Calculated properties

[PET-OMATPES (a learned potential that was trained on r2SCAN), at its own relaxed structure and not DFT's] Lu5Sn3 (P6_3/mcm): formation energy = -0.77 eV per atom
[DFT-HSE06] Bi2WO6 (Pca21): theoretical least direct gap = 3.52 eV
[DFT (LDA)] α-lithium iodate: theoretical band gap = 3.21 eV [observed: band gap = 4.43 eV (experimental indirect gap at room temperature)]
[vdW-DF3-opt2] tetragonal dimolybdenum nitride: net magnetic moment = 0.00 μB per atom
[DFT-HSE06] cristobalite-type boron orthophosphate: theoretical least direct gap = 9.65 eV
[r2SCAN+D4] alpha-Ti (P63/mmc): longitudinal speed of sound = 6.42 km/s, transverse speed of sound = 3.41 km/s, Debye temperature = 440 K [observed: longitudinal speed of sound = 6071 m/s, transverse speed of sound = 3182 m/s (293 K), Debye temperature = 420 K (α, calorimetric)]
[revPBE] alpha-lithium iridate (C2/m): net magnetic moment = 0.00 μB per atom
[SCAN] sinoite (disilicon dinitride oxide): lattice constant a = 8.867 Å, lattice constant b = 5.489 Å, lattice constant c = 4.846 Å [observed: a = 8.872, b = 5.492, c = 4.849 Å (diffraction, on the paper's own axes)]
[HSE06+D3] CsCl-type LaAg (Pm-3m): elastic constant C33 = 77.2 GPa, elastic constant C44 = 30.0 GPa, elastic constant C66 = 30.0 GPa [observed: C44 = 20.9 GPa (270 K, elastic constant measurement)]
[r2SCANh] barite-type perchlorate of potash: electronic permittivity = 2.16
[MACE-MPA-0 (a learned potential that was trained on PBE), at its own relaxed structure and not DFT's] pyrite cobalt disulphide: formation energy = -0.34 eV per atom [observed: formation enthalpy = -140.2 kJ/mol (cattierite, 298 K)]
[DFT-PBE] BaSnS2 (P2_1/c): formation energy = -1.32 eV per atom
[DFT-PBE] face-centered tetragonal indium metal: isotropic shear modulus = 4.26 GPa, isotropic Young's modulus = 12.3 GPa, isotropic Poisson's ratio = 0.443, elastic constant C11 = 45.7 GPa, elastic constant C12 = 26.6 GPa, elastic constant C13 = 35.2 GPa [observed: shear modulus = 3.68 GPa (A6), Young's modulus = 11 GPa (face-centered tetragonal, 298 K), Poisson's ratio = 0.45 (cast), C11 = 45.1 GPa (bct, single crystal, 300 K), C12 = 39.5 GPa (single crystal, 293 K), C13 = 40.5 GPa (single crystal, 293 K)]
[vdW-DF2] chromium gallium carbide (P6_3/mmc): elastic constant C33 = 241 GPa, elastic constant C44 = 88.4 GPa, elastic constant C66 = 84.2 GPa
[DFT-r2SCAN] columbite-type nickel(II) niobate: volume = 11.1 Å³ per atom [observed: volume = 11.09 Å³/atom (diffraction)]
[RPA] anti-CdI2-type ditantalum carbide, on the r2SCAN structure: cohesive energy = 8.45 eV per atom [observed: Ta2C (hexagonal): cohesive energy = 8.58 eV per atom (atomization energy from thermochemical data at 298 K)]